{"formula": "famatinite Cu3SbS4", "sg": "I-42m, No. 121", "case": "N on the S site, 12.5% N", "xc": "HSE", "density of states within about 0.4 eV of the Fermi energy [states/eV per atom]": 0.333}
{"formula": "copper(II) tetracyanoborate (CuB2C8N8)", "case": "2D sheet", "xc": "LDA", "electron affinity [eV]": 8.10}
{"formula": "Sn3PtS7Te", "sg": "R3m, No. 160", "case": "neutral S-on-Sn antisite, 24-atom cell, from the pure elements", "xc": "BLYP", "remark": "doubtful: it includes the strain energy of another functional's geometry", "energy of formation [eV]": 2.34}
{"formula": "HfTi5In6", "sg": "Immm, No. 71", "case": "neutral vacant In site (next to 1 Hf, 4 In and 7 Ti), 36-atom cell", "xc": "HSE", "density of states within about 0.4 eV of the Fermi energy [states/eV per atom]": 0.558}
{"formula": "Ti3AsSe3", "sg": "P63/m, No. 176", "case": "(0001) surface plane, 8.8 Å film", "xc": "HSEsol", "theoretical Eg [eV]": 0.00}
{"formula": "BaAuIn2Si", "sg": "I4mm, No. 107", "xc": "r²SCAN", "density of states within about 0.2 eV of the Fermi energy [states/eV per atom]": 0.310}
{"formula": "Nb5WMo4", "sg": "P4/mmm, No. 123", "case": "(101) surface plane, 9.4 Å film", "xc": "HSE", "theoretical Eg [eV]": 0.00}
{"formula": "W6Mo", "sg": "I4/mmm, No. 139", "case": "(100) surface plane, 7.9 Å film", "xc": "TASK", "workfunction [eV]": 3.50}
{"formula": "Nb4W2RuCu", "sg": "R-3m, No. 166", "case": "Ta on the W site, 1 in 8", "xc": "r²SCAN", "density of states within about 0.4 eV of the Fermi energy [states/eV per atom]": 0.555}
{"formula": "MgSc2B6", "sg": "P6/mmm", "case": "(10-10) surface, 14.0 Å film", "xc": "WC", "remark": "doubtful: it includes the strain energy of another functional's geometry", "specific surface energy [J/m2]": 3.28}
{"formula": "Cd3Hg2STe4", "sg": "P1, No. 1", "case": "(010) surface plane, 6.7 Å film", "xc": "vdW-DF2", "theoretical Eg [eV]": 0.96}
{"formula": "In4Se3S", "sg": "Pm, No. 6", "case": "2D sheet, 2 layers", "xc": "SCAN+rVV10", "remark": "doubtful", "ionization potential [eV]": 5.90}
{"formula": "Sc2BiSbTe6", "sg": "Pm, No. 6", "case": "2D sheet, 2 layers", "xc": "LDA", "remark": "doubtful", "electron affinity [eV]": 5.81}
{"formula": "Ti2Pt2NiCuAl2", "sg": "P-4m2, No. 115", "case": "Ga on the Ni site, 1 in 4", "xc": "GGA-PBEsol", "substitution energy E_sub [eV]": 0.57}
{"formula": "Ru2Ge3", "sg": "I4/mmm", "xc": "GGA-PBEsol", "average volume per atom [Å3/atom]": 14.3, "experiment": "Ru2Ge3 (Pbcn): volume = 14.68 Å³/atom (diffraction)"}
{"formula": "Lu5Si3", "sg": "P63/mcm, No. 193", "case": "neutral vacant Si site, 32-atom cell, Lu-rich", "xc": "PET-OMat-S (machine-learned potential)", "energy of formation [eV]": 0.99}
{"formula": "NbTi2Si2C5", "sg": "P3m1, No. 156", "case": "Ge on the C site (next to 3 Si and 1 Ti), 1 in 15", "xc": "GGA-PBEsol", "density of states within about 0.4 eV of the Fermi energy [states/eV per atom]": 0.309}
{"formula": "Fr2KYBr6", "sg": "Fm-3m, No. 225", "case": "(110) surface plane, 12.4 Å film", "xc": "HSE", "mean nearest-neighbor separation [Å]": 3.041, "distance between the top and bottom atomic planes of the slab [Å]": 11.89, "minimum nearest-neighbour distance [Å]": 2.710}
{"formula": "ScCrO4", "sg": "I41/amd, No. 141", "xc": "GGA-PBEsol", "formation energy from the elements [eV/atom]": -2.55}
{"formula": "FrAg3S2", "sg": "P-3m1, No. 164", "case": "Cl on the S site, 1 in 12", "xc": "r²SCAN", "lattice parameter along the a axis [Å]": 5.914, "lattice constant c [Å]": 6.481, "mean dopant–neighbour distance over the 3 closest atoms [Å]": 2.835, "relative change in volume per atom [%]": 0.989}
{"formula": "Ta5Mo", "sg": "P-3m1, No. 164", "case": "(10-10) surface plane, 15.9 Å film", "xc": "LDA", "density of states within about 0.2 eV of the Fermi energy [states/eV per atom]": 1.165}
{"formula": "W4MoGe5Si5", "sg": "P1, No. 1", "case": "As on the Ge site (next to 2 Ge, 3 Si and 5 W), 1 in 10", "xc": "r²SCAN", "density of states within about 0.4 eV of the Fermi energy [states/eV per atom]": 0.166}
{"formula": "IrRhGe4", "sg": "I41/amd, No. 141", "case": "(110) surface plane, 6.2 Å film", "xc": "HSE", "density of states within about 0.2 eV of the Fermi energy [states/eV per atom]": 0.402}
{"formula": "polar orthorhombic zirconia", "case": "(110) surface plane, 10.9 Å film", "xc": "HSE", "electron affinity [eV]": 1.42, "experiment": "ZrO2 (phase not stated): electron affinity = 2.5 eV"}